La2MnSnO6 [C2/m] (uniaxial strain ∥ [100]: +2%) was studied in PET-OMat-S (machine-learned potential), where its ΔE vs. the undeformed cell equals 2.196 meV/atom and its axial stress under uniaxial loading (tensile positive) equals 2.506 GPa.
Within AM05, In2Ga2AlN5 [C2221] (uniaxial strain ∥ [010]: +0.5%) is found to have an average electron effective mass of 0.11 m₀.
Within DFT-LDA, ZnInAlS4 [I-4] (remark: doubtful) is found to have a harmonic average of the effective mass of holes over crystal directions of 0.433 m₀.
SnSi7C4Ge4 [P3m1] was studied in DFT (PBEsol), where its lattice constant a equals 3.529 Å, its unit-cell parameter c equals 23.70 Å, its ρ_calc equals 4.246 g/cc, its mean nearest-neighbour (NN) spacing equals 2.067 Å, its distance from germanium to the closest atom in its first coordination shell equals 2.274 Å and its maximum distance from Ge to its first-shell neighbors equals 2.385 Å.
Within DFT (PBE), VMnC [I-4m2] is found to have a density of electronic states g(E) within roughly 0.2 eV on either side of the Fermi level of 0.831 states/eV per atom.
Within PBE+D3(BJ), InTaCl8 [P2] is found to have a distance from tantalum to the closest atom in its first coordination shell of 2.263 Å and a maximum distance from Ta to its first-shell neighbors of 2.579 Å.
defect chalcopyrite ZnIn2Se4 ((001) biaxial strain, ε = -2%) was studied in DFT (PBEsol), where its mean atomic volume equals 26.5 Å³ per atom. Experimentally, unstrained ZnIn2Se4 (I-4) has a volume of 26.60 Å³/atom (diffraction).
LuBiAl2O6 [P4/mmm] was studied in HSE06@PBE, where its calculated lowest direct band-gap energy E_dir equals 4.544 eV.
Within DFT (PBE), CaTiO3 [Pm-3m] (in the unit cell of CaSnO3) is found to have an average electron effective mass of 0.65 m₀.
Within DFT (PBE), Ba2BiTaO6 [Pmm2] (+1% uniaxial strain along [001]) is found to have a mean atomic volume of 18.3 Å³ per atom.
Within r2SCAN meta-GGA, Al2BN3 [P63mc] (at a pressure of 4 GPa) is found to have a lattice constant a of 2.932 Å, a unit-cell parameter c of 14.23 Å, a ρ_calc of 3.348 g/cc, a mean nearest-neighbour (NN) spacing of 1.710 Å, a distance from nitrogen to the closest atom in its first coordination shell of 1.511 Å and a maximum distance from N to its first-shell neighbors of 1.881 Å.
A two-dimensional crystal of ZrSeTe was studied in PET-OMat-S (machine-learned potential), where its E_f equals -1.12 eV/atom.
Within r2SCAN meta-GGA, AgCu2Sn [R3m] is found to have a density of electronic states g(E) within roughly 0.2 eV on either side of the Fermi level of 0.212 states/eV per atom.
ScBi2FeO6 [R3] ((0001) biaxial strain, ε = +0.5%) was studied in DFT (PBEsol), where its net spin moment equals 0.50 μ_B/atom.
neighborite (NaMgF3) (+4.5% strain along [100], no Poisson relaxation) was studied in r2SCAN meta-GGA, where its average electron effective mass equals 0.55 m₀.
Within r2SCAN meta-GGA, a two-dimensional crystal of BN (ε_biax = +3% in plane) is found to have a ΔE vs. the undeformed cell of 51.51 meV/atom and an average in-plane stress (tensile positive) of 9.612 N/m.
Within PET-OMAD-S (machine-learned potential), LiPbI3 [Pm-3m] is found to have a K_0 of 17 GPa.
Within DFT-LDA, cubic Cs3Sb (uniaxial strain ∥ [110]: +2.4%) is found to have an average electron effective mass of 0.15 m₀.
Cu2SeTe [P-6m2] (uniaxial strain ∥ [0001]: -1.6%) was studied in DFT (PBEsol), where its average strain perpendicular to the loading direction equals 0.577 %.
Within rVV10, TlSbSTe [Pmm2] is found to have a density of electronic states g(E) within roughly 0.4 eV on either side of the Fermi level of 0.457 states/eV per atom.
Cd3SSe2 [Immm] was studied in DFT (PBEsol), where its G_H equals 33.46 GPa, its VRH Young's modulus equals 87.35 GPa, its ν (Hill average) equals 0.305, its longitudinal wave speed c_L in a polycrystal equals 4.184 km/s, its isotropic aggregate V_S equals 2.215 km/s and its Debye temperature from elastic constants equals 265.5 K.
Within DFT-LDA, K2ZnZrO4 [F-43m] is found to have a mean atomic volume of 21.1 Å³ per atom.
CsCuO [I4/mmm] was studied in RPBE, where its average electron effective mass equals 0.45 m₀.
Within LAK, La2MoN2O2 [P-6m2] (at a pressure of 6 GPa) (remark: doubtful) is found to have a spin polarisation of the electronic states near the Fermi level of 10.78 %.